* trigonal Au<sub>2</sub>AgIn<sub>2</sub> intermetallic [P3m1]: PBE+D3(BJ) cell volume per atom 20.2 Å³ per atom
* orthorhombic FeVO<sub>4</sub> (iron vanadium oxide) [Cmmm]: PBEsol cell volume per atom 9.1 Å³ per atom [lab value: FeVO4 (Cmcm): volume 11.86 Å³/atom (diffraction)]
* L10 NiFe [P4/mmm], +2% biaxial strain in the (001) plane: SevenNet-l3i5 (machine-learned potential) cell volume per atom 11.4 Å³ per atom [lab value: unstrained NiFe (P4/mmm): volume 11.49 Å³/atom (diffraction)]
* cubic TiCo intermetallic [Pm-3m]: EAM (force field) cell volume per atom 14.2 Å³ per atom
* Hg3ZnTe4 [P-4m2]: LDA cell volume per atom 31.9 Å³ per atom
* hexagonal Ni<sub>2</sub>In: SevenNet-l3i5 (machine-learned potential) cell volume per atom 14.0 Å³ per atom [lab value: volume 12.97 Å³/atom (diffraction)]
* trigonal ordered Si<sub>0.5</sub>Ge<sub>0.5</sub> [P-3m1]: rSCAN cell volume per atom 21.4 Å³ per atom
* orthorhombic TiVC<sub>2</sub> (titanium vanadium carbide) [Imma]: SevenNet-l3i5 (machine-learned potential) cell volume per atom 9.6 Å³ per atom
* tetragonal As1 Cu2 P1 Pb1 [P4mm]: PBEsol cell volume per atom 20.3 Å³ per atom
* hexagonal LiO, +1.5% (0001) biaxial strain: PET-OMat-S (machine-learned potential) cell volume per atom 8.5 Å³ per atom [lab value: unstrained LiO (P63/mmc): volume 8.37 Å³/atom (diffraction)]
* hcp Pt [P6<sub>3</sub>/mmc], +1.5% (0001) biaxial strain: LAK cell volume per atom 16.4 Å³ per atom [lab value: unstrained Pt (Fm-3m): volume 15.08 Å³/atom (diffraction)]
* Ti2HfTa2Si5 [R3m]: PET-OMAD-S (machine-learned potential) cell volume per atom 16.7 Å³ per atom
* monoclinic Al3 As1 P1 Sb1 [Cm]: PBEsol cell volume per atom 24.0 Å³ per atom
* tetragonal Ge1 Sb2 Se4 [I-4m2], 2 GPa: PBE cell volume per atom 25.8 Å³ per atom
* tetragonal Al<sub>2</sub>Pt intermetallic [P4/mmm]: r2SCAN cell volume per atom 17.4 Å³ per atom [lab value: Al2Pt (Fm-3m): volume 17.20 Å³/atom (diffraction)]
* orthorhombic As3 In4 N1 [Pmm2]: LDA cell volume per atom 23.7 Å³ per atom